First-principles data

According to DFT (PBE), a 2D slab of TeMoO₆ has an electron work function of 8.0 eV.
According to DFT (LDA), Sn₃SeTe₂ [P3̄m1] has a Hill-averaged shear modulus G_H of 33.20 GPa, a Young's modulus (Voigt–Reuss–Hill average) of 82.61 GPa, an elastic stiffness coefficient c11 of 97.00 GPa, an elastic stiffness coefficient c12 of 24.81 GPa, an elastic stiffness coefficient c13 of 40.98 GPa and an elastic stiffness coefficient c33 of 76.63 GPa.
As measured, unstrained NaNbO3 (Pbcm) has a smallest direct gap of 4.45 eV (295 K, spectroscopic ellipsometry). At the GW (G0W0 from PBE) level, NaNbO3 [R3m] (-0.75% biaxial strain in the (0001) plane) shows a calculated direct gap E_g,dir of 4.858 eV.
At the PBE+D3(BJ) level, VSSe [P3m1] (-1% biaxial strain in the (0001) plane) shows a cell parameter a of 3.179 Å, a lattice parameter c of 24.09 Å, a D_calc of 5.101 g cm⁻³, a mean NN distance of 2.389 Å, a shortest S nearest-neighbour distance of 2.321 Å and a maximum first-shell S–neighbour separation r_max of 2.351 Å.
At the DFT (r2SCAN) level, ordered Sn₀.₁₂₅Si₀.₈₇₅ [P4̄3m] shows a mean atomic volume of 22 Å3/atom.
At the PET-OMAD-S+D3(BJ) (machine-learned potential) level, wurtzite InSb (+3.6% biaxial strain in the (11-20) plane, other dimensions held) shows a softest optical mode frequency at q = 0 (negative if unstable) of 31.37 1/cm.
According to PBE+SOC, intermetallic In₅Sn [R32] (+2% biaxial strain in the (0001) plane, other dimensions held) has a calculated VBM–CBM gap of 0.0 eV.
When unstrained Fe4N (Pm-3m) is measured, the ordered moment is 2 μB (for Fe, face-centre site next to N, approximate). At the DFT (PBEsol) level, iron nitride (Fe₄N) [Pm3̄m] (+1% uniaxial strain along [001], other dimensions held) shows a DOS spin polarization near E_F of -35.83 %, a max. atomic spin moment m_s of 2.945 μB, an energy difference ΔE with respect to the unstrained lattice of 1.188 meV atom⁻¹ and a uniaxial stress σ (positive in tension) of 2.653 GPa.
According to PBE+D3(BJ), intermetallic Ag₅CuSn₆ [P3̄m1] has a density of electronic states g(E) within roughly 0.4 eV on either side of the Fermi level of 0.354 states/eV per atom.
At the PBEsol+SOC level, Cd2SSe [P3m1] (remark: doubtful: it includes the strain energy of another functional's geometry) shows a formation energy of -0.6 eV per atom.
According to DFT (PBEsol), calcium zinc oxide (CaZn₃O₄) [R3m] (-3.6% uniaxial strain along [11-20], other dimensions held) has a calculated direct gap E_g,dir of 0.887 eV.
According to MACE-MPA-0 (machine-learned potential), Na2Pt [P63/mmc] has a mean atomic volume of 21 Å3/atom.
As measured, Te (P3121) has a volume of 33.99 Å³/atom (diffraction). At the RPBE+D3 level, Te [Pm3̄m] shows a mean atomic volume of 32 Å3/atom.
According to DFT (PBE), CuPt-ordered Ga2PAs [R3m] has a formation energy of -0.4 eV per atom.
At the DFT (LDA) level, a 2D slab of tin bismuth telluride (SnBi₂Te₄) shows an EA of 4.5 eV.
Experiment gives unstrained Cu (Fm-3m) a band gap of 0 eV (a metal, no gap). According to DFT (LDA), hcp Cu [P6₃/mmc] (+2% biaxial strain in the (0001) plane, other dimensions held) has a calculated VBM–CBM gap of 0.0 eV.
According to DFT (LDA), Ge₄SSeTe₂ [C2/m] has a cell parameter a of 13.17 Å, a lattice constant b of 3.998 Å, a lattice parameter c of 6.922 Å, a D_calc of 6.080 g cm⁻³, a mean NN distance of 2.762 Å and a ∠(a, c) of the conventional cell of 100.1 deg.
According to PBE+D3(BJ), ordered In₀.₅Ga₀.₅Te [P6̄m2] (+1.6% biaxial strain in the (0001) plane, other dimensions held) has an energy difference ΔE with respect to the unstrained lattice of 3.460 meV atom⁻¹ and a mean in-plane stress σ_∥ (positive = tensile) of 1.163 GPa.
According to hybrid DFT (HSE06), AlIn2N3 [P-3m1] (on the lattice of AlSc2N3) has a calculated direct gap E_g,dir of 2.983 eV.
At the r2SCAN+rVV10 level, Y₂GeSiO₇ [Cm] (remark: doubtful) shows a hole effective mass m_h* harmonically averaged over directions of 2.669 m_0.
According to DFT (PBEsol), TiSi3O8 [Cmmm] (-2.4% biaxial strain in the (100) plane) has an electron effective mass m* of 1.64 m_0.
According to MACE-MPA-0 (machine-learned potential), CoNiSi4 [R-3m] (-2% uniaxial strain along [11-20]) has a mean atomic volume of 13 Å3/atom.
According to PW91, Au4C3 [R-3m] (remark: doubtful: it includes the strain energy of another functional's geometry) has a formation energy of 1.6 eV per atom.
As measured, LiTaO3 (R3c) has a = 5.154, c = 13.783 Å (single crystal) and a density of 7.45 g/cm³ (trigonal, single crystal, 298 K). According to DFT (PBE), LiNbO3-type LiTaO₃ has a cell parameter a of 5.193 Å, a lattice parameter c of 13.93 Å, a D_calc of 7.226 g cm⁻³ and a mean NN distance of 1.956 Å.
At the DFT (PBEsol) level, HfNiGeSi [Pm] (-1.2% biaxial strain in the (001) plane) (remark: doubtful) shows an energy difference ΔE with respect to the unstrained lattice of 2.602 meV atom⁻¹.
According to DFT (LDA), indium gallium aluminum antimonide (In₂GaAlSb₄) [R3m] has a bulk modulus K of 50 GPa.
At the DFT (PBEsol) level, tungsten molybdenum nitride (WMoN) [R3m] (at 4.5 GPa) shows a density of electronic states g(E) within roughly 0.2 eV on either side of the Fermi level of 0.542 states/eV per atom and an average electron speed at the Fermi level of 4.101 10⁵ m/s.
According to DFT (PBEsol), barium indium hafnium oxide (BaIn₂HfO₆) [P4/mmm] has a mean atomic volume of 14 Å3/atom.
In the lab, CoNi3 (Fm-3m) shows an ordered moment of 1.9 μB (for Co, neutron diffraction). At the DFT (PBEsol) level, L12 CoNi₃ shows a density of electronic states g(E) within roughly 0.2 eV on either side of the Fermi level of 1.521 states/eV per atom, an average electron speed at the Fermi level of 2.186 10⁵ m/s, a DOS spin polarization near E_F of -79.36 %, a max. atomic spin moment m_s of 1.668 μB and a ΔE relative to Cmmm of 5.99 meV atom⁻¹.
According to LAK, TaTi2Ni2Si3 [Pm] has a mean atomic volume of 14 Å3/atom.
At the DFT (PBEsol) level, barium lead zirconium oxide (BaPbZr₂O₆) [I4mm] (+0.8% biaxial strain in the (001) plane) shows a mean atomic volume of 15 Å3/atom.
At the DFT (PBE) level, ordered MnS₀.₅Te₀.₅ [P2₁/m] (-0.8% uniaxial strain along [001]) shows a cell parameter a of 6.677 Å, a lattice constant b of 3.828 Å, a lattice parameter c of 6.670 Å, a D_calc of 5.584 g cm⁻³, a mean NN distance of 2.625 Å and a shortest Mn nearest-neighbour distance of 2.554 Å.